Calculated properties

At the PET-OMAD-S+D3(BJ) (machine-learned potential) level, KBiSTe (space group R3m) (R3m order with 33% unlike pairs) shows a cell volume per atom of 29.4 Å³ per atom.
At the r2SCAN level, rhombohedral NbSn2LaO6 (space group R-3) shows a ΔHf of -2.44 eV atom⁻¹.
At the OFR2 level, rhombohedral FeCaAs2O6 (space group R3) shows a strong-absorption onset (α = 10 μm⁻¹) of 1.473 eV, a R at 589 nm of 17.88 %, a n(589 nm) of 2.018, an optical extinction coefficient at a wavelength of 589 nm of 0.849, a n(193 nm) of 1.596 and an optical extinction coefficient at a wavelength of 193 nm of 0.799.
At the r2SCAN level, tetragonal PbB2Te4 (space group I422) shows a cell volume per atom of 27.8 Å³ per atom.
According to HSEsol+SOC, cubic AlAgPtSc (space group F-43m) (with the lattice vectors of ScPtCuAl) has a density of states within about 0.2 eV of the Fermi energy of 0.342 states/eV per atom and a Fermi-surface average of vF of 6.903 10⁵ m/s.
At the GAM level, tetragonal IrHf (space group P4/mmm) shows a compression modulus of 196 GPa.
At the PBEsol level, cubic NiPtFe6 (space group Fm-3m) ((110) in-plane biaxial strain of +2.25%, no out-of-plane cell relaxation) shows a largest single-site spin moment (m_max) of 2.704 Bohr magnetons, an elastic strain energy of 12.11 meV/atom and a mean in-plane stress σ∥ (positive = tensile) of 8.081 GPa.
At the r2SCAN level, tetragonal CuIrO4 (space group I4_1md) shows a ΔHf of -0.74 eV atom⁻¹.
At the SCAN0 level, Ca2ZnNSb (space group P21/m) (-0.5% biaxial strain in the (100) plane) shows a theoretical minimum direct band gap of 2.202 eV.
According to HSE06, tetragonal AgY4Mg3 (space group P4/mmm) has a density of states within about 0.2 eV of the Fermi energy of 0.682 states/eV per atom.
At the rVV10 level, monoclinic GeCl3F3Si (space group C2/m) (3 GPa) shows an effective mass of electrons of 0.75 m₀.
At the r2SCAN level, In2Bi3Sb (space group P-6m2) (-3% uniaxial strain along [0001]) (remark: doubtful: the k-mesh, or the interpolation on it, may be too coarse) shows a density of states within about 0.2 eV of the Fermi energy of 0.481 states/eV per atom, an elastic strain energy of 7.418 meV/atom and a σ (uniaxial, tension positive) of -2.984 GPa.
According to HSE06, rhombohedral PbB2ZrO6 (space group R-3) (8 GPa) has a dilatation ΔV/V of -6.585 %.
At the r²SCAN+D3(BJ) level, triclinic C18H10Cl2O2S2 (space group P-1) (remark: doubtful) shows an effective mass of electrons of 5.51 m₀.
According to mTASK, triclinic GaB4As3PSb (space group P1) has a harmonic mean of the directional hole effective masses of 0.197 m₀.
According to DD-r²SCANH+SOC, rhombohedral Al2Ga2Sc3N7 (space group R3m) has a theoretical energy band gap of 1.97 eV.
According to r2SCAN, Li3TaO4 (space group I-43m) has a cell volume per atom of 9.3 Å³ per atom. In the lab, Li3TaO4 (C2/c) shows a volume of 9.43 Å³/atom (293 K, diffraction).
According to GFN1-xTB (tight binding), trigonal GeSi5 (space group P-3m1) (uniaxial [0001] strain of -2%) has a theoretical energy band gap of 0.29 eV.
At the PBEsol level, bcc Hf (remark: doubtful: the cell is unstable against strain in DFT) shows an elastic stiffness coefficient c11 of 83.58 GPa, an elastic stiffness coefficient c12 of 119.6 GPa and an elastic stiffness coefficient c44 of 52.06 GPa.
According to r²SCAN+D3(BJ), rhombohedral NiPt3S8 (space group R-3m) has a cell volume per atom of 19.1 Å³ per atom.
At the HSE06 level, monoclinic WLaN3 (space group C2/m) shows a volumetric mass density of 7.638 g/cm3, an average nearest-neighbor distance of 1.988 Å, a unit-cell edge length a of 14.20 Å, a unit-cell edge length b of 3.660 Å, a cell parameter along the c axis of 6.105 Å and a lattice angle β of the conventional cell of 91.12 °.
According to PET-OMat-S (machine-learned potential), orthorhombic BiInAgCo (space group Pmn2_1) (uniaxial [100] strain of -2.25%) has a cell volume per atom of 21.0 Å³ per atom.
According to HISS, orthorhombic PtSrH4 (space group Immm) has a cell volume per atom of 12.3 Å³ per atom.
At the r2SCAN level, orthorhombic Al3Pt5 (space group Cmmm) shows a density of states within about 0.2 eV of the Fermi energy of 0.292 states/eV per atom.
According to MS-PBEl, tetragonal LaGeBi2 (space group P4/mmm) has a cell volume per atom of 27.8 Å³ per atom.
According to PBEsol, monoclinic Co2Lu2Y2Mg3 (space group C2/m) (ordering with C2/m symmetry, 42% of pairs unlike) has a density of states within about 0.4 eV of the Fermi energy of 0.898 states/eV per atom and a ΔE relative to the P2/m configuration of -6.413 meV/atom.
At the TASK level, orthorhombic AlCu2BS4 (space group Aem2) shows an effective mass of electrons of 0.47 m₀.
According to r2SCAN, orthorhombic Hg2SnPb3Te6 (space group Cmmm) has a unit-cell edge length a of 6.377 Å, a unit-cell edge length b of 19.02 Å, a cell parameter along the c axis of 6.388 Å, a volumetric mass density of 8.177 g/cm3 and an average nearest-neighbor distance of 3.136 Å.
At the r²SCAN+rVV10 level, PbZn7O8 (space group P3m1) (remark: doubtful: it includes the strain energy of another functional's geometry) shows a ΔHf of -1.58 eV atom⁻¹.
At the MACE-MPA-0 (machine-learned potential) level, trigonal MoTa2O6 (space group P-31m) shows a lowest Γ-point phonon frequency excluding acoustic modes (imaginary reported as negative) of 55.59 cm-1.
At the MS-PBEl level, trigonal ordered Hg0.5Zn0.5Se0.875Te0.125 (space group P3m1) (remark: doubtful: it includes the strain energy of another functional's geometry) shows a ΔHf of -0.37 eV atom⁻¹.
At the SevenNet-0 (machine-learned potential) level, tetragonal CuHf3 (space group P4/mmm) shows a compression modulus of 127 GPa.